First-principles data

Compound  Symmetry  Case  lab value  Method  Computed energy gap [eV]
MgCN2  R-3m  -  -  QSGW  7.15
NiCuC4N4  No. 63  -  band gap = 2.7 eV (powder, diffuse reflectance edge)  HSE06+D3(BJ)  3.70
LaMnCoP2  No. 119  in the SrMnCoP2 lattice  -  DFT (PBEsol)  0.00
MnFeGa2  No. 225  in the MnFeAl2 lattice  -  HSE06 hybrid DFT  0.00